Task: estimate the DFT (PBEsol) result for the Dy-Cu-Al compound DyCuAl [P-62m, No. 189].
Answer: unit-cell parameter a 6.970 Å, lattice parameter c 3.950 Å, mass density 7.583 g/cm3, nearest-neighbor distance averaged over all atoms 2.707 Å and closest atom–atom distance 2.570 Å
In experiments on it, a = 7.015, c = 4.024 Å (ZrNiAl type).

Task: estimate the DFT (r2SCAN) result for a substitutional Na impurity at the Zn site (NaZn) in kesterite-type ZnCu2GeS4 (1 in 4).
Answer: unit-cell parameter a 5.307 Å, lattice parameter c 10.73 Å, average distance from the dopant site to its 4 nearest neighbors 2.547 Å and relative change in volume per atom 1.940 %

Task: estimate the DFT (r2SCAN) result for Hf3Ni4Si2 [P31m].
Answer: unit-cell parameter a 6.272 Å and lattice parameter c 3.778 Å

Task: estimate the r²SCAN+rVV10 result for a substitutional Ge impurity at the W site (GeW) in 2H-WTe2 [P63/mmc, No. 194] (1 in 8).
Answer: unit-cell parameter a 3.586 Å, lattice parameter c 14.22 Å, average distance from the dopant site to its 6 nearest neighbors 2.843 Å and relative change in volume per atom 2.820 %

Q: What does DFT (r2SCAN) give for the Ti-Fe-Pt compound Ti3Fe8Pt [P3m1, No. 156] (remark: doubtful)?
A: The unit-cell parameter a is 4.823 Å and the lattice parameter c is 7.834 Å.

Task: estimate the DFT (r2SCAN) result for Zr2S (zirconium sulfide) [Cmcm, No. 63].
Answer: unit-cell parameter a 3.444 Å, b 5.967 Å, lattice parameter c 11.93 Å, mass density 5.812 g/cm3, nearest-neighbor distance averaged over all atoms 2.654 Å and Zr–neighbour distance averaged over the 3 closest atoms 2.655 Å

Q: What does DFT (r2SCAN) give for a substitutional In impurity at the Sn site (InSn) (next to 3 Ge and 1 Sn) in Sn3Ge5Si4 [Cm, No. 8] (1 in 9)?
A: The unit-cell parameter a is 15.29 Å, the b is 4.077 Å, the lattice parameter c is 9.823 Å, the average distance from the dopant site to its 4 nearest neighbors is 2.616 Å and the relative change in volume per atom is -0.239 %.

Task: estimate the DFT (r2SCAN) result for a substitutional N impurity at the C site (NC) in Hf2Ru6C (hafnium ruthenium carbide) [Fm-3m, No. 225] (1 in 4).
Answer: unit-cell parameter a 7.963 Å, average distance from the dopant site to its 6 nearest neighbors 2.036 Å and relative change in volume per atom -0.076 %

Q: What does DFT (r2SCAN) give for ZnTa2O6 (zinc tantalum oxide) [Imm2, No. 44]?
A: The unit-cell parameter a is 5.625 Å, the b is 7.484 Å and the lattice parameter c is 5.152 Å.

Q: What does r²SCAN+D3(BJ) give for P substituting for S (site 1 of 3) in NbW3S3Se5 [P3m1] (1 in 9)?
A: The unit-cell parameter a is 3.297 Å, the lattice parameter c is 25.28 Å, the average distance from the dopant site to its 3 nearest neighbors is 2.411 Å and the relative change in volume per atom is -0.072 %.

Q: What does DFT (r2SCAN) give for Nb substituting for Ta in Ti2TaSb [P42/mmc] (1 in 8)?
A: The unit-cell parameter a is 5.205 Å, the lattice parameter c is 5.276 Å, the average distance from the dopant site to its 14 nearest neighbors is 3.037 Å and the relative change in volume per atom is 0.026 %.

Task: estimate the r²SCAN+D3(BJ) result for Mo2TaS3Se3 [Cm, No. 8].
Answer: unit-cell parameter a 12.63 Å, b 3.300 Å and lattice parameter c 9.797 Å

Q: What does DFT (PBEsol) give for a substitutional Zn impurity at the Ga site (ZnGa) in Co-Ga-Al compound Co3GaAl3 [R-3m, No. 166] (1 in 4)?
A: The unit-cell parameter a is 7.946 Å, the lattice parameter c is 4.875 Å, the average distance from the dopant site to its 6 nearest neighbors is 2.454 Å and the relative change in volume per atom is -0.116 %.

Task: estimate the DFT (r2SCAN) result for a substitutional Al impurity at the Co site (AlCo) in Hf-Co-Ga compound HfCo2Ga [P4/mmm, No. 123] (1 in 16).
Answer: unit-cell parameter a 4.034 Å, lattice parameter c 3.346 Å, average distance from the dopant site to its 12 nearest neighbors 2.741 Å and relative change in volume per atom 1.686 %

Task: estimate the DFT (r2SCAN) result for a substitutional Cu impurity at the Ir site (CuIr) (next to 4 Ir and 4 Ni) in La-Ir-Ni compound La2Ir5Ni5 [Pmmm, No. 47] (1 in 10).
Answer: unit-cell parameter a 4.029 Å, b 5.266 Å, lattice parameter c 8.873 Å, average distance from the dopant site to its 8 nearest neighbors 2.550 Å and relative change in volume per atom -0.737 %

Task: estimate the DFT (r2SCAN) result for Se substituting for P in YFe4P12 [Im-3] (8.33% Se).
Answer: unit-cell parameter a 7.812 Å, average distance from the dopant site to its 4 nearest neighbors 2.375 Å and relative change in volume per atom 2.137 %

Task: estimate the DFT (r2SCAN) result for the Hf-Zr compound HfZr2 [P-62m, No. 189].
Answer: unit-cell parameter a 5.593 Å and lattice parameter c 5.121 Å

Task: estimate the DFT (r2SCAN) result for a substitutional Zn impurity at the Cu site (ZnCu) (site 2 of 2) in Rb2Cu2TiTe4 (rubidium copper titanium telluride) [C222, No. 21] (1 in 8).
Answer: unit-cell parameter a 6.123 Å, b 14.78 Å, lattice parameter c 6.236 Å, average distance from the dopant site to its 4 nearest neighbors 2.658 Å and relative change in volume per atom 1.203 %

Task: estimate the DFT (r2SCAN) result for Ga2CuAsSe2 [I-4m2, No. 119].
Answer: unit-cell parameter a 3.962 Å and lattice parameter c 16.93 Å

Task: estimate the DFT (PBEsol) result for Hf3Co4Ge4 (hafnium cobalt germanide) [Immm, No. 71].
Answer: unit-cell parameter a 3.778 Å, b 6.538 Å and lattice parameter c 12.73 Å

Task: estimate the DFT (r2SCAN) result for a substitutional Lu impurity at the Y site (LuY) in rock-salt YN [Fm-3m, No. 225] (1 in 16).
Answer: unit-cell parameter a 4.888 Å, average distance from the dopant site to its 6 nearest neighbors 2.419 Å and relative change in volume per atom -0.532 %

Q: What does DFT (r2SCAN) give for a substitutional Cd impurity at the Sc site (CdSc) (site 1 of 2) in MgSc2SnN4 (magnesium scandium tin nitride) [Pmm2, No. 25] (1 in 8)?
A: The unit-cell parameter a is 3.646 Å, the b is 4.530 Å, the lattice parameter c is 6.500 Å, the average distance from the dopant site to its 5 nearest neighbors is 2.278 Å and the relative change in volume per atom is 0.946 %.

Task: estimate the DFT (r2SCAN) result for a substitutional Ag impurity at the Ti site (AgTi) in Zr-Ti-Cu compound ZrTiCu [P4/nmm, No. 129] (1 in 8).
Answer: unit-cell parameter a 3.106 Å, lattice parameter c 10.69 Å, average distance from the dopant site to its 8 nearest neighbors 2.750 Å and relative change in volume per atom 0.273 %

Task: estimate the DFT (r2SCAN) result for CdHg6Te7 [Cm].
Answer: unit-cell parameter a 8.054 Å, b 4.650 Å and lattice parameter c 26.67 Å

Task: estimate the DFT (r2SCAN) result for Ba3Fe2SnO9 (barium iron tin oxide) [P4/mmm, No. 123].
Answer: unit-cell parameter a 4.020 Å and lattice parameter c 11.97 Å

Task: estimate the DFT (r2SCAN) result for a substitutional Ti impurity at the Ca site (TiCa) (17-fold site) in CaSi3 (calcium silicide) [I4/mmm, No. 139] (1 in 16).
Answer: unit-cell parameter a 7.171 Å, lattice parameter c 11.33 Å, average distance from the dopant site to its 17 nearest neighbors 3.300 Å and relative change in volume per atom -1.757 %

Q: What does DFT (r2SCAN) give for a substitutional Br impurity at the Se site (BrSe) (site 3 of 4) in CsTi5Se8 (cesium titanium selenide) [C2/m, No. 12] (1 in 16)?
A: The unit-cell parameter a is 19.17 Å, the b is 3.662 Å, the lattice parameter c is 9.293 Å, the average distance from the dopant site to its 3 nearest neighbors is 2.730 Å and the relative change in volume per atom is 0.871 %.

Q: What does DFT (r2SCAN) give for a substitutional Ge impurity at the Co site (GeCo) in fluorite-type CoSi2 (1 in 8)?
A: The unit-cell parameter a is 5.379 Å, the average distance from the dopant site to its 8 nearest neighbors is 2.521 Å and the relative change in volume per atom is 3.676 %.

Task: estimate the r²SCAN+rVV10 result for SnC2O4 [C2/c].
Answer: unit-cell parameter a 10.26 Å and b 5.427 Å
Measurements on it find a = 10.35, b = 5.49, c = 8.21 Å (powder X-ray diffraction, on the paper's own axes).

Q: What does DFT (r2SCAN) give for a substitutional Sr impurity at the Ba site (SrBa) in Ba-La-Pd-Sn compound Ba2LaPd4Sn3 [C222, No. 21] (1 in 6)?
A: The unit-cell parameter a is 6.790 Å, the b is 6.804 Å, the lattice parameter c is 11.12 Å, the average distance from the dopant site to its 17 nearest neighbors is 3.654 Å and the relative change in volume per atom is -0.615 %.

Q: What does DFT (r2SCAN) give for the Au-Ni-Bi compound AuNiBi2 [P-3m1, No. 164]?
A: The unit-cell parameter a is 4.363 Å, the lattice parameter c is 5.450 Å, the mass density is 12.45 g/cm3, the nearest-neighbor distance averaged over all atoms is 2.747 Å and the closest atom–atom distance is 2.725 Å.

Task: estimate the DFT (r2SCAN) result for the Li-Bi compound LiBi [P4/mmm, No. 123] (remark: doubtful: the k-mesh, or the interpolation on it, may be too coarse).
Answer: unit-cell parameter a 3.355 Å and lattice parameter c 4.191 Å
In the lab, it shows a = 4.75 Å (L1_0, face-centred tetragonal cell).